DFT results

Q: What does r2SCAN+rVV10 give for In₄Sb₃Te (space group No. 215)?
A: The formation energy is -0.2 eV/atom.

Task: estimate the r2SCAN meta-GGA result for Mg₂Pt₂Sn (space group No. 164).
Answer: redness a* less yellowness b* 1

Q: What does r2SCAN meta-GGA give for Sr₄Ni₄Ge (space group No. 156) (remark: the magnetic order is undecided)?
A: The magnetic moment is 0.1 μB/atom.

Q: What does rev-vdW-DF2 give for MgZn(OH)₄ (space group No. 164)?
A: The magnetic moment is 0.0 μB/atom.

Q: What does an independent-particle absorption spectrum (r2SCAN, shifted to HSE06's gap) give for KLiSe (space group No. 129)?
A: The birefringence at 589 nm is 0.018, the refractive index at 589 nm is 2.05 and the theoretical height of the onset of absorption above the band gap is 0.05 eV.

Task: estimate the r2SCAN meta-GGA result for ScBe₅ (space group No. 191).
Answer: resistivity at 300 K of a square wire 8 nm wide in r2SCAN 15.8 μΩ cm

Q: What does linear response in PBEsol give for cubic Laves phase LaIr₂?
A: The electron-phonon coupling λ is 0.25.

Q: What does DD-r2SCANH give for K2Ti(BO3)2 (space group R-3m)?
A: The excess of the least direct gap over the band gap by DD-r2SCANH is 0.00 eV.

Experimentally, Sr8Cu3In4N5 (Immm) has a volume of 22.43 Å³/atom (diffraction).
Task: estimate the r2SCAN+rVV10 result for Sr₈Cu₃In₄N₅ (space group No. 71).
Answer: volume 22 Å³/atom

Task: estimate the DD-r2SCANH with spin-orbit coupling result for KNaMg₂As₂ (space group No. 99).
Answer: excess of the least direct gap over the band gap by DD-r2SCANH 0.00 eV

Task: estimate the Slack's formula on r2SCAN's elastic constants result for ZrGeO₄ (space group No. 141).
Answer: lattice thermal conductivity at 300 K by Slack's formula 9.9 W/(m K)

Task: estimate the HSE06 hybrid DFT result for GaSnSbO₆ (space group No. 8).
Answer: magnetic moment 0.0 μB/atom

Task: estimate the r2SCAN, for the best-conducting or the mean polarisation result for Ca₃Al₂Si₄ (space group No. 189) (remark: above a zero of ε1 at 1.86 eV that is too damped to count).
Answer: energy of the lowest plasmon for the best-conducting or the mean polarisation 14.20 eV

Q: What does HSE06+D3 give for ordered Mg₀.₅Cd₀.₅S (space group No. 115)?
A: The theoretical least direct gap is 3.29 eV, the density is 3.61 g/cm³ and the energy above competing phases is 60 meV/atom.

Task: estimate the r2SCAN+rVV10 result for Cs₂Al₂O₃(O₂) (space group No. 12).
Answer: density 4.35 g/cm³, energy above competing phases 85 meV/atom and cohesive energy 5.04 eV/atom

Measurements on CuIn5S8 (alloy, Fd-3m) find a smallest direct gap of 1.62 eV (300 K, photoresponse edge of a surface barrier).
Task: estimate the HSE06 hybrid DFT result for CuIn₅S₈ (space group No. 216).
Answer: theoretical least direct gap 1.24 eV

Q: What does r2SCAN meta-GGA give for CaLu2S4 (space group C2/m)?
A: The electron effective mass is 0.55 m_e.

Q: What does r2SCAN+rVV10 give for SeO₂ (space group No. 19)?
A: The highest vibration at Γ, without the longitudinal shift is 957 cm⁻¹, the strongest Raman line between 700 and 1400 cm⁻¹ is 899 cm⁻¹, the scattering efficiency of the strongest Raman line between 700 and 1400 cm⁻¹ is 919.4 10⁻⁹ per cm and steradian, the scattering efficiency of all the Raman lines between 700 and 1400 cm⁻¹, longitudinal ones aside is 982.2 10⁻⁹ per cm and steradian and the share of the strongest Raman line between 700 and 1400 cm⁻¹ in the spectrum's area is 28 %.

Task: estimate the DFT (PBEsol) result for ThPtSi₃ (space group No. 107).
Answer: density 9.70 g/cm³ and states at Fermi level 0.32 per eV per atom

Q: What does r2SCAN+rVV10 give for PbMgO(TeO₃) (space group No. 62)?
A: The volume is 16 Å³/atom.

Q: What does an optimally tuned hybrid (PBE-based, with a spin-orbit correction) give for LuGaGeO5 (space group Pbam)?
A: The theoretical excess of the least direct gap over the band gap, by the optimally tuned hybrid is 0.09 eV.

Task: estimate the r2SCAN meta-GGA result for SrGeS₂ (space group No. 11).
Answer: volume 29 Å³/atom

Experimentally, K0.5Bi0.5TiO3 (alloy, P4mm) has an optical gap of 3.01 eV (ceramic, direct-gap Tauc plot, UV-visible Tauc plot).
Q: What does HSE06 hybrid DFT give for KBiTi₂O₆ (space group No. 146)?
A: The theoretical band gap is 4.2 eV.

Q: What does HSE06 hybrid DFT give for Tl₂CdTe₂ (space group No. 36)?
A: The theoretical least direct gap is 1.78 eV.

Q: What does PBEsol, fully quasi-harmonic give for Ta2MoB2 (space group P4/mbm)?
A: The mean linear thermal expansion at 300 K in the full quasi-harmonic approximation by PBEsol is 4.9 10⁻⁶/K.

Q: What does r2SCAN+rVV10 give for LiSnI₃ (space group No. 44)?
A: The density-of-states mass of the electrons is 1.62 mₑ, the electron mass in the lightest direction is 0.07 mₑ, the electrons' distance to the next band at their edge is 1.31 eV, the density-of-states mass of the holes is 1.82 mₑ, the hole mass in the lightest direction is 0.21 mₑ and the hole mass in the heaviest direction is 2.08 mₑ.

Task: estimate the r2SCAN+rVV10 result for Cs2SrCdBr6 (space group P21/c).
Answer: volume 36 Å³/atom

Task: estimate the HSE06 hybrid DFT result for Tl₄WO₅ (space group No. 79).
Answer: magnetic moment 0.0 μB/atom

Q: What does r2SCAN meta-GGA give for Ba₂Sr₂PdO₅ (space group No. 71)?
A: The density is 6.01 g/cm³ and the cohesive energy is 5.05 eV/atom.

Task: estimate the PBEsol, Reuss's bound at 300 K result for rock-salt ZrB (space group Fm-3m).
Answer: Reuss bulk modulus at 300 K by PBEsol 164.8 GPa

Task: estimate the vdW-DF-cx result for BiTaO₄ (space group No. 15).
Answer: formation energy -2.3 eV/atom

Task: estimate the r2SCAN meta-GGA result for Li₅NiCuSi₂ (space group No. 156).
Answer: highest vibration at Γ, without the longitudinal shift 501 cm⁻¹, lowest optical vibration 107 cm⁻¹ and root-mean-square frequency of the vibrations 324 cm⁻¹